Measurements on bulk CdS (sphalerite, F-43m) find a band gap of 2.42 eV (298 K). r2SCAN gives the (110) surface of zinc-blende CdS (F-43m) (18.7 Å film) a theoretical smallest direct gap of 1.741 eV.
LDA+SOC gives a sheet of PtS2 (P-3m1) (2 layers) a theoretical smallest direct gap of 1.148 eV.
Experiment gives Na3Bi (P63/mmc) a band gap of 0.36 eV (film, 1 layer, 5 K, scanning tunnelling spectroscopy). r2SCAN predicts that Na$_3$Bi (Fm$\bar{3}$m) has a theoretical smallest direct gap of 0.284 eV.
HSE06 predicts that tetragonal NaBH$_4$ (0 0 1) (P4$_2$/nmc) (8.7 Å film) has a theoretical smallest direct gap of 6.907 eV.
Experimentally, bulk LaGaO3 (orthorhombic perovskite, Pnma) has a band gap of 4.4 eV. revPBE+D3(BJ) predicts that rhombohedral LaGaO$_3$ (11$\bar{2}$0) (11.2 Å film) has a theoretical smallest direct gap of 2.640 eV.
HSE06@PBE gives the (010) surface of SbPO4 (P21/m) (18.2 Å film) a theoretical smallest direct gap of 5.028 eV.
As measured, WMoS2Se2 (alloy, P63/mmc) has an optical gap of 1.74 eV (nanostructure, UV-Vis absorbance). HSE06@PBE predicts that WMoS$_2$Se$_2$ (Cm) has a theoretical smallest direct gap of 1.840 eV.
As measured, bulk ZnSe (wurtzite, P63mc) has a band gap of 2.8 eV. HSE06@PBE predicts that hexagonal ZnSe (10$\bar{1}$0) (10.4 Å film) has a theoretical smallest direct gap of 2.713 eV.